Simulation summary

tetragonal Mg2SeS [P-4m2], temperature: 300, grain: 1 by Boltzmann equation in r²SCAN → mean lattice thermal conductivity at 300 K by the Boltzmann equation in r2SCAN 20.40 W/(m K), lattice thermal conductivity in its worst direction at 300 K by the Boltzmann equation in r2SCAN 17.12 W/(m K), ratio of the best direction's lattice thermal conductivity to the worst's at 300 K by the Boltzmann equation in r2SCAN 1.29, mean width of the phonons, as a share of their frequency, at 300 K by the Boltzmann equation in r2SCAN 0.71 %, share of the lattice thermal conductivity that is tunnelling between modes at 300 K by the Boltzmann equation in r2SCAN 0.32 %, mean lattice thermal conductivity in grains of 1 nm at 300 K by the Boltzmann equation in r2SCAN 0.712 W/(m K)
monoclinic CdZn2Te3 [Cc] by DFT-r2SCAN → bulk modulus 46 GPa
monoclinic In7GaO12 [C2/c] by DFT-r2SCAN → bulk modulus 172 GPa
tetragonal CuAlOTe [P4/nmm] by DFT-r2SCAN → density 6.14 g/cm³, energy above competing phases 462 meV/atom, cohesive energy 4.23 eV/atom, states at Fermi level 0.24 per eV per atom
calcite-type VBO3, bands: r2scan, kelvin: 600 by r²SCAN+DMFT on the frontier bands at 600 K, paramagnetic → paramagnet's gap by DMFT on the frontier bands 2.9 eV, paramagnet's lasting local moment along one axis by DMFT on the frontier bands 2 μB
tetragonal AgMg2AlSe4 [I-42m] by DFT-HSE06 → calculated band gap 2.92 eV
tetragonal Ag3Hg2In3Te8 [P-4] by Boltzmann equation in r²SCAN+rVV10 → ratio of the best direction's lattice thermal conductivity to the worst's at 300 K by the Boltzmann equation in r2SCAN 1.24, lattice thermal conductivity in its worst direction at 300 K by the Boltzmann equation in r2SCAN 0.60 W/(m K), mean width of the phonons, as a share of their frequency, in r2SCAN with dispersion forces at 300 K 5.5 %, mean lattice thermal conductivity at 300 K by the Boltzmann equation in r2SCAN 0.69 W/(m K)
monoclinic YCu2ScTe4 [P2/m] by DFT-r2SCAN → shear modulus 25 GPa, Young's modulus 64 GPa
CrNi6In [P4/mmm] by DFT-r2SCAN (remark: the magnetic order is undecided) → net moment 0.17 μB/atom
SrHfO3 [Pnma] by DFT-r2SCAN → electrons' distance to the next band at their edge 0.04 eV, holes' least distance to the next band, among the states near their edge 0.00 eV, hole mass in the lightest direction 3.18 mₑ, hole mass in the heaviest direction 4.07 mₑ, distance from the holes' edge to the other spin's 0.00 eV, holes' distance to the next band at their edge 0.04 eV
rhombohedral Sn2Te5 [R-3m] by DFT-r2SCAN → net moment 0.00 μB/atom
monoclinic AgCd2GaTe4 [Cm], temperature: 300, grain: 20, mass of: Te, mass: 79.0 by Boltzmann equation in r²SCAN+rVV10, with Te's mass set to 79 (remark: without scattering by electrons) → lattice thermal conductivity along b at 300 K by the Boltzmann equation in r2SCAN, with one element's mass changed 1.58 W/(m K), lattice thermal conductivity along c at 300 K by the Boltzmann equation in r2SCAN, with one element's mass changed 1.24 W/(m K), mean lattice thermal conductivity in grains of 20 nm at 300 K by the Boltzmann equation in r2SCAN, with one element's mass changed 0.63 W/(m K)
orthorhombic MgTa2O6 [Pbcn], (211) facet by DFT-r2SCAN → surface energy 1.22 J/m2
corundum-type In2O3 [R-3c] by r²SCANh → volume 12.6 Å³/atom; vs experiment: volume 12.61 Å³/atom (diffraction)
Ag2BeGeS4 [I-4] by G0W0@r²SCAN, with spin-orbit coupling where it matters, at 300 K → density-of-states mass of the holes by G0W0 1.80 mₑ
C15 HfNi2 [Fd-3m] by G0W0@r²SCAN → lifetime of electrons at 2 eV by G0W0 3.5 fs, inelastic mean free path of electrons at 2 eV by G0W0 2.28 nm, inelastic mean free path of electrons at 5 eV by G0W0 0.7 nm, lifetime of holes at 2 eV by G0W0 4.8 fs, inelastic mean free path of holes at 2 eV by G0W0 1.0 nm
rhombohedral V3MoO6 [R3], double counting: fixed, bands: r2scan, kelvin: 600, wavelength: 633 by r²SCAN+DMFT at 600 K with no U on the anions and a fixed double counting (remark: as a metal, which may be false) → paramagnet's gap in DMFT's optics 0.0 eV
wolframite-type ScTaO4 [P2/c] by DFT-r2SCAN → volume 11.6 Å³/atom
tetragonal Ba8HfTi7O24 [I4mm] by DFT-HSE06 → electronic permittivity 4.85, lowest optical vibration at Γ -180 cm⁻¹, highest vibration at Γ, with the longitudinal shift 824 cm⁻¹
rhombohedral GeSbTe3 [R3m] by optB86b-vdW → density 6.42 g/cm³, energy above competing phases 27 meV/atom, states at Fermi level 0.59 per eV per atom
tetragonal PtSc2O4 [I4/mmm] by r²SCAN, with independent particles → film's extinction coefficient k at 193 nm 1.28, film's refractive index n at 193 nm 2.76, thickness for an optical density of 3 at 193 nm 79 nm
cubic In3AlSb4 [P-43m] by HSEsol → calculated band gap 0.90 eV
VRh4Pt4 [I4/mmm], (110) surface by DFT-r2SCAN → work function 5.14 eV
spinel CdIn2S4, temperature: 300 by Boltzmann equation in PET-MAD, on a structure that the potential relaxed and DFT didn't → share of the lattice thermal conductivity that is tunnelling between modes at 300 K by the Boltzmann equation in a learned potential 7.67 %, share of the heat-carrying phonons' scattering that is by four-phonon collisions at 300 K by the Boltzmann equation in a learned potential 7.2 %, free path beyond which half of the heat is carried at 300 K by the Boltzmann equation in a learned potential 100.5 nm, lattice thermal conductivity along a at 300 K by the Boltzmann equation in a learned potential 4.65 W/(m K), lattice thermal conductivity along b at 300 K by the Boltzmann equation in a learned potential 4.65 W/(m K), lattice thermal conductivity along c at 300 K by the Boltzmann equation in a learned potential 4.65 W/(m K)